Simulation summary

crystal & space group & case & functional & volume per atom [A^3/atom] & experiment \\
\hline
ordered PtPdGe$_{0.5}$Si$_{1.5}$ & Pm & - & PBEsol & 15.1 & - \\
Sn4S5Se3 & P3m1 & -4.5% biaxial strain in the (0001) plane & LDA & 21.6 & - \\
Ga$_3$Al$_3$As$_5$Sb & P3m1 & - & GFN1-xTB (tight binding) & 23.5 & - \\
CsYCdSe$_3$ & Cmcm & -2% equibiaxial strain in (010) & PET-OMAD-S (machine-learned potential) & 29.7 & unstrained CsYCdSe3 (Cmcm): volume = 30.91 Å³/atom (153 K, diffraction) \\